DFT results

formula & space group & system & theory & remark & calculated minimum direct band gap [eV] & measured \\
\hline
CsLu$_2$CAs & P4mm & - & HSE06@PBE & - & 1.664 & - \\
BaSrF$_4$ & P4/nmm & - & GGA-PBE & - & 6.936 & - \\
3R β-diindium triselenide & - & at the lattice parameters of Sb$_2$Se$_3$ & r²SCAN+D3(BJ) & - & 0.653 & unstrained In2Se3 (β, R-3m): smallest direct gap 1.16 eV (in the basal plane, 300 K, optical absorption) \\
benitoite-type barium zirconium silicate & - & biaxial ε$_∥$ = -1.5%, (0001) plane & GGA-PBE & - & 4.915 & - \\
InGa$_2$P$_3$ & P3m1 & +1.5% biaxial (0001) strain at constant perpendicular cell length & HSE06@PBE & - & 1.642 & - \\
HfSi$_5$N$_8$ & I$\bar{4}$ & +0.8% [001] uniaxial strain & PBE0@PBE & - & 5.542 & - \\
CdZnIn$_4$O$_8$ & F$\bar{4}$3m & - & r²SCAN+rVV10 & - & 1.695 & - \\
Mg5S3Se2 & R3m & - & DFT-LDA & - & 2.405 & - \\
In$_3$Al$_5$P$_8$ & Cm & - & HSE06@PBE & - & 2.330 & - \\
Mg$_2$SeS & P6$_3$mc & - & HSE06@PBE & - & 3.747 & - \\
SnSi$_{11}$ & Cm & -0.75% [001] uniaxial strain & PBE0@PBE & - & 1.663 & - \\
LaNbO4 & I41/a & +2% biaxial strain in the (001) plane, other dimensions held & GGA-PBE & - & 4.139 & LaNbO4 (C2/c): optical gap 4.35 eV (from a fit that allows for excitons, at an unstated temperature, by diffuse reflectance, on a powder) \\
LiNaO & P4/nmm & - & PBE0@PBE & - & 5.731 & - \\
Sn$_3$GeS$_8$ & - & two-dimensional crystal, +2% uniaxial strain along the shortest lattice vector & GGA-PBE & - & 1.215 & - \\
Tl3Br2I & P-6m2 & +0.5% uniaxial strain along [0001] & HSE06@PBE & - & 2.204 & - \\
stannite copper cadmium germanium selenide & I$\bar{4}$2m & +1.5% biaxial (110) strain at constant perpendicular cell length & r²SCAN & doubtful: the gap is so narrow that the bands may be crossed or inverted & 0.030 & unstrained Cu2CdGeSe4 (tetragonal stannite, I-42m): band gap 1.2 eV (single crystal, 300 K, optical absorption) \\
LiCaP & P$\bar{6}$2m & biaxial ε$_∥$ = +2%, (0001) plane & GW (G0W0@PBE) & - & 2.556 & - \\
Ga$_2$AlAs$_3$ & P3m1 & - & GGA-PBEsol & - & 0.715 & - \\
Ba$_2$InSbSe$_5$ & Cmc2$_1$ & - & HSE06@PBE & - & 1.992 & - \\
Na2Zn3Te4 & P-43m & +0.5% biaxial strain in the (111) plane & HSE06@PBE & - & 1.850 & - \\
orthorhombic lanthanum dititanate & Cmc2$_1$ & under +3.6% shear between [010] and [100] & r²SCAN & - & 3.406 & unstrained La2Ti2O7 (monoclinic perovskite, P21): band gap 3.8 eV \\
α-NaH2N & Fddd & - & HSE06@PBE & - & 3.287 & - \\
CdIn$_2$Se$_2$Te$_2$ & C2 & +1.5% [100] uniaxial strain & HSE & - & 1.329 & - \\
Al$_3$P$_2$As & P3m1 & +1.5% [0001] uniaxial strain & MS2 & - & 2.833 & - \\